With DFT-r2SCAN, we obtain for a Hf atom occupying a Zr lattice site (Hf_Zr) in ZnPtIrZr (space group I-4m2) (1 in 8) a lattice parameter a of 4.141 angstrom, a lattice parameter c of 7.412 angstrom, a mean distance between the dopant and its 12 nearest neighbours of 2.818 angstrom and a ΔV/V (per-atom volumes) of -0.208 %.
Calculations on AlZnY2 (space group Amm2) with DFT-r2SCAN yield a lattice parameter a of 4.390 angstrom, a length of lattice vector b of 3.851 angstrom and a lattice parameter c of 11.44 angstrom.
With DFT-r2SCAN, we obtain for a vanadium atom occupying a W lattice site in Rh6WMg (space group P4/mmm) (1 in 4) a lattice parameter a of 5.432 angstrom, a lattice parameter c of 3.805 angstrom, a mean distance between the dopant and its 12 nearest neighbours of 2.674 angstrom and a ΔV/V (per-atom volumes) of -0.532 %.
Calculations on an Al atom occupying a Si lattice site (Al_Si) (site 2 of 2) in Pd3CaSi2 (space group Imm2) (1 in 12) with DFT-PBEsol yield a lattice parameter a of 7.154 angstrom, a length of lattice vector b of 9.779 angstrom, a lattice parameter c of 5.662 angstrom, a mean distance between the dopant and its 7 nearest neighbours of 2.572 angstrom and a ΔV/V (per-atom volumes) of 0.305 %.
Calculations on Rh3IrMg4 (space group R-3m) with DFT-r2SCAN yield a lattice parameter a of 4.371 angstrom and a lattice parameter c of 21.41 angstrom.
With DFT-PBEsol, we obtain for RuKFr2F6 (space group Fm-3m) a lattice parameter a of 9.124 angstrom.
Calculations on a (0001) film of LaBr3 (about 11 Å thick) with DFT-PBEsol yield a lattice parameter a of 7.925 angstrom, an average nearest-neighbour interatomic distance of 2.984 angstrom and a separation of the outermost nuclei along the surface normal of 9.338 angstrom.
With DFT-PBEsol, we obtain for an Ag atom occupying a Pt lattice site (Ag_Pt) in PtK3H5 (space group P4/mbm) (1 in 4) a lattice parameter a of 7.287 angstrom, a lattice parameter c of 5.758 angstrom, a mean distance between the dopant and its 4 nearest neighbours of 1.762 angstrom and a ΔV/V (per-atom volumes) of 1.499 %.
With DFT-r2SCAN, we obtain for GaCu2Zr (space group Fm-3m) a lattice parameter a of 6.181 angstrom.
Calculations on a thin (11-20)-oriented layer of GaZnAg (about 9 Å thick) with DFT-PBEsol yield a lattice parameter a of 5.060 angstrom, a length of lattice vector b of 6.459 angstrom, an average nearest-neighbour interatomic distance of 2.625 angstrom and a separation of the outermost nuclei along the surface normal of 7.362 angstrom.
Calculations on NiFrBr3 (space group P6_3/mmc) with DFT-r2SCAN yield a lattice parameter a of 7.684 angstrom and a lattice parameter c of 6.288 angstrom.
Calculations on RhKRb2Cl6 (space group P-3m1) with DFT-r2SCAN yield a lattice parameter a of 7.090 angstrom and a lattice parameter c of 7.578 angstrom.
With DFT-r2SCAN, we obtain for AlCuAgTi (space group F-43m) a lattice parameter a of 6.213 angstrom, a ρ of 6.819 g/cm³, an average nearest-neighbour interatomic distance of 2.691 angstrom and a mean Al–neighbor distance (8 nearest neighbors) of 2.691 angstrom.
Calculations on Ge substituting for Al in Ga3AlSe3S (space group P63mc) (1 in 6) with r2SCAN+D3(BJ) yield a lattice parameter a of 3.717 angstrom, a lattice parameter c of 31.93 angstrom, a mean distance between the dopant and its 4 nearest neighbours of 2.539 angstrom and a ΔV/V (per-atom volumes) of 0.273 %.
With DFT-PBEsol, we obtain for Hf2C (space group P-3m1) a lattice parameter a of 3.251 angstrom, a lattice parameter c of 5.268 angstrom, a ρ of 12.71 g/cm³, an average nearest-neighbour interatomic distance of 2.257 angstrom and a mean Hf–neighbor distance (3 nearest neighbors) of 2.257 angstrom.
Calculations on Ag substituting for Pd (site 2 of 3) in Hf4RhPd3 (space group Pm) (1 in 12) with DFT-r2SCAN yield a lattice parameter a of 5.420 angstrom, a length of lattice vector b of 4.410 angstrom, a lattice parameter c of 6.148 angstrom, a mean distance between the dopant and its 11 nearest neighbours of 2.929 angstrom and a ΔV/V (per-atom volumes) of 0.481 %.
With DFT-r2SCAN, we obtain for W substituting for Hf (site 1 of 3) in Hf3VN4 (space group R-3m) (5.56% W) a lattice parameter a of 3.162 angstrom, a lattice parameter c of 60.31 angstrom, a mean distance between the dopant and its 6 nearest neighbours of 2.274 angstrom and a ΔV/V (per-atom volumes) of -0.483 %.
Calculations on a Bi atom occupying an As lattice site (Bi_As) in Ga3CuAs2Te2 (space group P-4m2) (1 in 8) with DFT-r2SCAN yield a lattice parameter a of 4.156 angstrom, a lattice parameter c of 11.82 angstrom, a mean distance between the dopant and its 4 nearest neighbours of 2.669 angstrom and a ΔV/V (per-atom volumes) of 2.185 %.
Calculations on Co2AsO4Cl (space group P2_1/m) with DFT-r2SCAN yield a lattice parameter a of 4.946 angstrom, a length of lattice vector b of 6.637 angstrom and a lattice parameter c of 6.781 angstrom.
Experiment gives InMnBr3 (Pnma) a = 9.431, b = 3.99, c = 15.353 Å (on the paper's own axes). With DFT-r2SCAN, we obtain for InMnBr3 (space group Pnma) a lattice parameter a of 9.623 angstrom, a length of lattice vector b of 3.974 angstrom and a lattice parameter c of 15.39 angstrom.
Calculations on a Mo atom occupying a W lattice site (Mo_W) in Ti2WHfO8 (space group P-4m2) (1 in 4) with DFT-r2SCAN yield a lattice parameter a of 3.911 angstrom, a lattice parameter c of 9.346 angstrom, a mean distance between the dopant and its 6 nearest neighbours of 2.052 angstrom and a ΔV/V (per-atom volumes) of 0.338 %.
With DFT-HSE06, we obtain for Ca substituting for Zn in rock-salt ZnO (space group Fm-3m) (3.7% Ca) a lattice parameter a of 4.294 angstrom, a mean distance between the dopant and its 6 nearest neighbours of 2.251 angstrom and a ΔV/V (per-atom volumes) of 1.390 %.
With DFT-r2SCAN, we obtain for Ba2Pd4SbBi3 (space group C222) a lattice parameter a of 6.919 angstrom, a length of lattice vector b of 6.937 angstrom and a lattice parameter c of 10.87 angstrom.
When WO2 (P21/c) is measured, a = 4.86, c = 2.77 Å (distorted rutile, rutile-type subcell of distorted structure, on the paper's own axes) and the density is 10.8 g/cm³ (monoclinic, 298 K). Calculations on WO2 (space group P21/c) with DFT-r2SCAN yield a lattice parameter a of 4.810 angstrom, a length of lattice vector b of 4.533 angstrom, a lattice parameter c of 5.730 angstrom, a ρ of 11.91 g/cm³, an average nearest-neighbour interatomic distance of 2.033 angstrom and a mean W–neighbor distance (7 nearest neighbors) of 2.078 angstrom.
With DFT-r2SCAN, we obtain for a vanadium atom occupying an Al lattice site in Al2Ru (space group I4/mmm) (1 in 18) a lattice parameter a of 3.103 angstrom, a lattice parameter c of 8.597 angstrom, a mean distance between the dopant and its 14 nearest neighbours of 2.803 angstrom and a ΔV/V (per-atom volumes) of 0.534 %.
With DFT-r2SCAN, we obtain for a Zn atom occupying an Al lattice site (Zn_Al) (site 1 of 2) in ZrHf2Al4C6 (space group R-3m) (1 in 16) a lattice parameter a of 3.324 angstrom, a lattice parameter c of 49.03 angstrom, a mean distance between the dopant and its 4 nearest neighbours of 2.141 angstrom and a ΔV/V (per-atom volumes) of 0.270 %.
With DFT-r2SCAN, we obtain for AlMn2Si (space group I4/mmm) a lattice parameter a of 3.713 angstrom, a lattice parameter c of 7.176 angstrom, a ρ of 5.537 g/cm³, an average nearest-neighbour interatomic distance of 2.582 angstrom and a shortest interatomic contact of 2.582 angstrom.
With DFT-PBEsol, we obtain for a Pt atom occupying a Fe lattice site (Pt_Fe) (next to 4 B, 6 Co, 4 Fe and 1 Ni) in NiCo4Fe3B4 (space group Amm2) (1 in 9) a lattice parameter a of 7.019 angstrom, a length of lattice vector b of 4.201 angstrom, a lattice parameter c of 7.048 angstrom, a mean distance between the dopant and its 15 nearest neighbours of 2.514 angstrom and a ΔV/V (per-atom volumes) of 2.072 %.
With DFT-HSE06, we obtain for Cl substituting for F (next to 2 Li and 2 Mn) in Li2MnF5 (space group P-1) (1 in 20) a lattice parameter a of 10.21 angstrom, a length of lattice vector b of 4.946 angstrom, a lattice parameter c of 7.882 angstrom, a mean distance between the dopant and its 4 nearest neighbours of 2.470 angstrom and a ΔV/V (per-atom volumes) of 7.207 %.
Calculations on AgPd3Ti2 (space group P4/mmm) with DFT-PBEsol yield a lattice parameter a of 2.830 angstrom, a lattice parameter c of 11.39 angstrom, a ρ of 9.514 g/cm³, an average nearest-neighbour interatomic distance of 2.714 angstrom and a shortest interatomic contact of 2.674 angstrom.
Calculations on CuP2BiSe6 (space group R-3) with HSE06+D3 yield a lattice parameter a of 6.564 angstrom, a lattice parameter c of 41.33 angstrom, a ρ of 5.221 g/cm³, an average nearest-neighbour interatomic distance of 2.277 angstrom and an average interlayer spacing of 6.889 angstrom.
With DFT-r2SCAN, we obtain for a Ga atom occupying a Ge lattice site (Ga_Ge) (site 2 of 2) in ZnBeGe2N4 (space group I-4) (1 in 10) a lattice parameter a of 4.357 angstrom, a lattice parameter c of 8.649 angstrom, a mean distance between the dopant and its 4 nearest neighbours of 1.943 angstrom and a ΔV/V (per-atom volumes) of 0.245 %.